cubic AgCu4Nd (F-43m)
functional: DFT (r2SCAN)
compression modulus: 112 GPa

Ti3SiC (Cmcm)
functional: DFT (r2SCAN)
compression modulus: 174 GPa

orthorhombic Sb2Se3
functional: r2SCAN+rVV10
compression modulus: 27 GPa
observed: bulk modulus = 30 GPa (powder, pressure-volume equation of state)

ScSnO2 (R-3m)
functional: r2SCAN+rVV10
compression modulus: 132 GPa

Ti2PbC (P63/mmc)
functional: r2SCAN+rVV10
compression modulus: 135 GPa

DyCuPb (P63mc)
functional: DFT-PBEsol
compression modulus: 81 GPa

TiO2(B) (C2/m)
functional: r2SCAN+rVV10
compression modulus: 203 GPa
observed: TiO2 (phase not stated): bulk modulus = 215 GPa

trigonal Mn7Ti5 (P-3m1)
functional: DFT (r2SCAN)
compression modulus: 63 GPa

tetragonal Pd6Sc5Y (P4/mmm)
functional: DFT (r2SCAN)
compression modulus: 117 GPa

orthorhombic SmTlF4 (Pnma)
functional: DFT (r2SCAN)
compression modulus: 62 GPa

orthorhombic ScGe3 (Cmcm)
functional: DFT (r2SCAN)
compression modulus: 86 GPa

Bi2MgTe4 (R-3m)
functional: r2SCAN+rVV10
compression modulus: 32 GPa

orthorhombic SnCu3 (Cmcm)
functional: DFT (r2SCAN)
compression modulus: 125 GPa
observed: bulk modulus = 113.8 GPa (by the pulse-echo method)

jagüéite (Pd3Cu2Se4)
functional: DFT-PBEsol
compression modulus: 93 GPa

cubic ordered Mg0.75Hg0.25Se (P-43m)
functional: r2SCAN+rVV10
compression modulus: 51 GPa

tetragonal GaZn2CuS4 (I-42m)
functional: DFT (r2SCAN)
compression modulus: 82 GPa